Within the study of adsorption in HSE06 (starting from r2SCAN's structures), a (001)-oriented surface of HgMoB [#74] is found to have an adsorption energy of O by HSE06 of 1.55 eV.

alpha-hafnium nitride bromide was studied in rev-vdW-DF2, where its net magnetic moment equals 0.00 μB per atom.

Within r2SCAN, a (11-20)-oriented surface of Au2Mn2OS3 [#156] is found to have a work function of 5.23 eV.

ordered IrSn1.5Ge0.5 [#166] was studied in r2SCAN, where its formation energy equals -0.25 eV per atom.

Bi16RuBa40O15 [#107] was studied in r2SCAN+rVV10, where its net magnetic moment equals 0.00 μB per atom.

Pd23Ti3Mg2 [#166] was studied in r2SCAN, where its net magnetic moment equals 0.00 μB per atom.

Ta35FeN18 [#8] was studied in r2SCAN, where its largest atomic moment equals 3.01 μB, its magnetisation equals 0.00 T, its size of the spin polarisation at Fermi level equals 0.00 % and its lead of parallel spins over the best other order equals -18 meV per magnetic atom.

Al2MgTe4 [#39] was studied in the study of doping limits (r2SCAN+rVV10, against HSE06's band edges), where its p-type doping limit above the valence-band top equals 0.81 eV, its n-type doping limit below the conduction-band bottom equals 0.62 eV and its lower doping limit equals 0.62 eV.

Within r2SCAN+rVV10, cesium tetrabromothallate (CsTlBr4) [#14] is found to have a bulk modulus of 12 GPa.

Within r2SCAN, Ag3As2O7 [Pnma] is found to have a formation energy of -0.84 eV per atom.

V9Cu15O32 [#12] was studied in r2SCAN, where its largest atomic moment equals 1.51 μB, its magnetisation equals 0.08 T, its size of the spin polarisation at Fermi level equals 100 % and its lead of parallel spins over the best other order equals -5 meV per magnetic atom.

The (100) surface of LaP3N6 [Pa-3] was studied in r2SCAN, where its ionization potential equals 6.17 eV.

Within r2SCAN, Si2CN4 [#41] is found to have a formation energy of -0.77 eV per atom.

Within r2SCAN, harmonic, TlPaO3 [Pm-3m] is found to have a lowest optical phonon at Γ (negative if imaginary) by r2SCAN of 52 cm⁻¹, a highest phonon at Γ without the LO shift by r2SCAN of 408 cm⁻¹, a lowest phonon among the waves that double the cell (negative if imaginary) by r2SCAN of 43 cm⁻¹, a most imaginary phonon (negative, or 0 if there is none) by r2SCAN of 0 cm⁻¹, a top of the phonon spectrum by r2SCAN of 798 cm⁻¹ and a mean phonon frequency by r2SCAN of 216 cm⁻¹.

A Si-on-P substitution (Si_P) in AlZnPS [#160] was studied in r2SCAN, against HSE06's band edges, where its Si's acceptor level above the valence-band top equals 1.11 eV and its defect's deepest level, from the nearer band edge equals 1.11 eV.

Within r2SCAN, Ir3TaTi2 [#51] is found to have a volume of 15.3 Å³ per atom.

Within r2SCAN, C40 chromium disilicide is found to have a volume of 11.6 Å³ per atom. Experimentally, CrSi2 (P6222) has a volume of 12.02 Å³/atom (diffraction).

Within an estimate of Ce³⁺'s light (r2SCAN+U ΔSCF and a learned potential's force constants, scaled to measurement), CaHfP2O8 [#12] is found to have an estimated energy of Ce³⁺'s 5d-4f emission of 3.96 eV.

The (10-1) surface of CrNb10VAsTe15 [Pm] (slab: large) was studied in RPBE, where its adsorption energy of N by RPBE equals -1.16 eV.

Within r2SCAN, a (0001)-oriented surface of Zr8Cu3N8S6 [#166] is found to have a surface energy of 0.40 J/m².

HfCaRb2O4 [#57] was studied in r2SCAN+rVV10, where its formation energy equals -2.90 eV per atom.

Zn4S3Cl2 [#119] was studied in r2SCAN+rVV10, where its formation energy equals -1.12 eV per atom.

Se on Br's site in RbCa2AsBr2 [P-3m1] was studied in the study of a defect (r2SCAN+rVV10, against HSE06's band edges), where its defect's formation energy in mid-gap, under the growth that favours it equals 0.41 eV.

InAgSi2As4 [#82] was studied in HSE06, where its calculated band gap equals 0.90 eV.